{"compound": "CaHgMo2O8", "space_group": "P2/c", "method": "r2SCAN+rVV10", "V/N [Å^3/atom]": 12.8}
{"compound": "F4O4Sn3", "space_group": "Pbcn", "method": "r2SCAN+rVV10", "net magnetic moment μ [μB/atom]": 0.00}
{"compound": "PdTa2", "space_group": "P4/nmm", "method": "r²SCAN", "ρ_calc [g cm⁻³]": 15.33, "E_compound − E_competing phases [meV per atom]": -6, "cohesive energy of the solid [eV/atom]": 6.94, "N(EF) [per eV per atom]": 0.80}
{"compound": "Cs2Pd3Se4", "space_group": "Fmmm", "method": "HSE06", "calculated bandgap [eV]": 1.84}
{"compound": "Al2Te2Se", "space_group": "Imm2", "method": "HSE06", "calculated bandgap [eV]": 2.71}
{"compound": "AlGaIn2O6", "space_group": "P-1", "method": "HSE06", "calculated bandgap [eV]": 3.83}
{"compound": "Cd8InNTe31Zn23", "space_group": "Cm", "method": "a learned potential, on a structure that the potential relaxed and DFT didn't", "volume after relaxation with a machine-learning interatomic potential instead of DFT [Å^3/atom]": 28.97, "MLIP formation energy (MLIP-relaxed structure, no DFT relaxation) [eV/atom]": -0.530, "ΔE_MLIP vs. competing phases (MLIP-relaxed, not DFT-relaxed) [meV per atom]": 27}
{"compound": "HfO2", "space_group": "P42/nmc", "method": "r²SCAN", "V/N [Å^3/atom]": 11.1, "expt.": "HfO2 (P21/c): volume 11.53 Å³/atom (diffraction)"}
{"compound": "BiH2O6Sb(001) surface", "space_group": "P1", "method": "r2SCAN+D4", "γ_surf [J/m²]": 0.35}
{"compound": "BaCoO6SrU", "space_group": "P4_2/n", "method": "r2SCAN+U", "ΔHf [eV/atom]": -2.94}
{"compound": "GeMgPt", "space_group": "P-62m", "method": "r²SCAN", "V/N [Å^3/atom]": 16.8}
{"compound": "orthorhombic inverse perovskite Ca3OSi(001) surface", "space_group": "Pnma", "method": "r2SCAN+rVV10", "γ_surf [J/m²]": 0.97}
{"compound": "KN2Ta", "space_group": "P4/nmm", "method": "r2SCAN+rVV10", "B0 [GPa]": 86}
{"compound": "AgBiNa11Nb3O16(10-1) surface", "space_group": "Cm", "method": "r²SCAN", "remark": "may be polar", "γ_surf [J/m²]": 0.90}
{"compound": "silver indium diphosphate (AgInP2O7)", "space_group": "P2_1/c", "method": "r²SCAN", "V/N [Å^3/atom]": 12.9, "expt.": "volume 12.82 Å³/atom (296 K, diffraction)"}
{"compound": "Cd5ClHS5(010) surface", "space_group": "Pmn2_1", "system": "against: Si", "method": "r2SCAN+rVV10", "ionisation potential from a semi-local functional [eV]": 7.68, "depth of the conduction band minimum below the vacuum level in semilocal DFT [eV]": 5.87}
{"compound": "BiF3", "space_group": "Pnma", "system": "ion: F, by: vacancy, directions: 3", "method": "r2SCAN (on a learned potential's structures, which DFT didn't relax again where its forces were small, with any size correction from that potential's own relaxations)", "remark": "here with no correction for the supercell's size", "3D F vacancy migration barrier [eV]": 0.33}
{"compound": "Hf3N4", "space_group": "R-3m", "method": "r²SCAN", "modulus of rigidity (G) [GPa]": 88, "Young's modulus E [GPa]": 232}
{"compound": "Mo2O4Rb", "space_group": "P-1", "method": "r²SCAN", "modulus of rigidity (G) [GPa]": 41, "Young's modulus E [GPa]": 107}
{"compound": "CrB-type tantalum monoboride(001) surface", "method": "r²SCAN", "γ_surf [J/m²]": 3.61}
{"compound": "AlAuB4Cd4F28", "space_group": "P-1", "method": "HSE06", "calculated Eg^dir [eV]": 3.36, "calculated band gap with SOC [eV]": 3.40}
{"compound": "cobalt sulfarsenide (CoAsS)", "space_group": "P2_13", "method": "r2SCAN+rVV10", "modulus of rigidity (G) [GPa]": 123, "Young's modulus E [GPa]": 290}
{"compound": "Ni7Sn6Zr6", "space_group": "P3m1", "method": "r²SCAN", "V/N [Å^3/atom]": 18.3}
{"compound": "BCaF4NaO4S", "space_group": "I-4m2", "method": "HSE06", "calculated bandgap [eV]": 7.91}
{"compound": "Fe2N3P(310) surface", "space_group": "Cmc2_1", "method": "r²SCAN", "electron work function [eV]": 5.04}
{"compound": "SrIr2P2", "space_group": "P3221", "system": "(10-10) surface", "method": "r²SCAN", "remark": "may be polar", "γ_surf [J/m²]": 1.28}
{"compound": "Cr2GeN", "space_group": "Cmcm", "method": "r²SCAN", "B0 [GPa]": 150}
{"compound": "C5Cs", "space_group": "C2/m", "method": "HSE06", "calculated bandgap [eV]": 0.00}
{"compound": "Mg3N4W", "space_group": "Pmn2_1", "method": "r2SCAN+rVV10", "V/N [Å^3/atom]": 12.8}
{"compound": "AlO21Si6Y5", "space_group": "C2", "method": "PBE0", "ΔHf [eV/atom]": -3.31}
{"compound": "As2Cu2Hf", "space_group": "P-3m1", "method": "r²SCAN", "ρ_calc [g cm⁻³]": 8.93, "E_compound − E_competing phases [meV per atom]": 10, "cohesive energy of the solid [eV/atom]": 4.47, "N(EF) [per eV per atom]": 0.12}
{"compound": "N24NaSi12TiW5", "space_group": "Pmm2", "method": "r2SCAN+rVV10", "ρ_calc [g cm⁻³]": 5.75, "E_compound − E_competing phases [meV per atom]": 43, "cohesive energy of the solid [eV/atom]": 6.32, "N(EF) [per eV per atom]": 0.07}